First-principles data

hcp Pb (P63/mmc, hexagonal) (starting from the C2/m structure) was studied in WC, where its average DOS within approximately ±0.2 eV of the Fermi level equals 0.535 states/eV per atom and its ⟨v_F⟩ equals 11.93 10⁵ m/s.
AuCd-type MoPt (+1% [001] uniaxial strain) was studied in HSE06, where its average DOS within approximately ±0.2 eV of the Fermi level equals 0.391 states/eV per atom, its ⟨v_F⟩ equals 5.950 10⁵ m/s, its E(ε) − E(0) equals 2.042 meV/atom and its uniaxial stress σ (positive in tension) equals 4.397 GPa.
Within rev-vdW-DF2, Sr3Bi2Se6 (R-3m) is found to have an enthalpy of formation of -1.3 eV/atom.
KGaS3 (Cmc21) was studied in PBEsol (remark: doubtful), where its hole conductivity effective mass (directional harmonic mean) equals 0.715 m_e.
Pb2ZnO2Br2 (C2/m, monoclinic) (using the Pb2ZnO2I2 cell parameters) was studied in rVV10, where its lowest optical phonon frequency at Γ (imaginary shown as negative) equals 37.49 1/cm.
Within PET-OMat-S (machine-learned potential), HfPdGa (P-6m2, hexagonal) is found to have a single-crystal elastic constant C44 of 41.73 GPa, a Poisson's ratio from the Hill-averaged bulk and shear moduli of 0.339, a polycrystalline longitudinal elastic wave velocity v_l of 4.026 km/s, an aggregate shear-wave velocity V_S of 1.989 km/s and a Debye characteristic temperature from elastic data of 257.4 K.
K2InH5 (P4/mmm) was studied in N12, where its single-crystal elastic constant C13 equals 8.35 GPa, its single-crystal elastic constant C33 equals 57.88 GPa, its single-crystal elastic constant C44 equals 9.17 GPa, its Poisson's ratio from the Hill-averaged bulk and shear moduli equals 0.244, its polycrystalline longitudinal elastic wave velocity v_l equals 3.639 km/s and its aggregate shear-wave velocity V_S equals 2.117 km/s.
B3AlN3As (Amm2, orthorhombic) (1.5 GPa) was studied in HSE06, where its average DOS within approximately ±0.2 eV of the Fermi level equals 0.072 states/eV per atom.
In experiments on Al2Se3 (Cc), the volume is 24.63 Å³/atom (diffraction). Within LDA, Al2Se3 (Imm2, orthorhombic) is found to have a V/N of 24 Å^3/atom.
ScBi3Se4Te2 (Cm, monoclinic) was studied in PET-OMAD-S+D3(BJ) (machine-learned potential), where its enthalpy of formation equals -0.6 eV/atom.
Within HSE06, InAuI2 (C2/m) (-1% uniaxial strain along [100]) is found to have a V/N of 42 Å^3/atom.
Within r2SCAN, Pd4AuCu (P4/mmm, tetragonal) is found to have a lattice parameter along the a axis of 2.784 Å, a unit cell dimension c of 11.45 Å, a ρ of 12.85 g/cm³ and an average nearest-neighbour interatomic distance of 2.690 Å.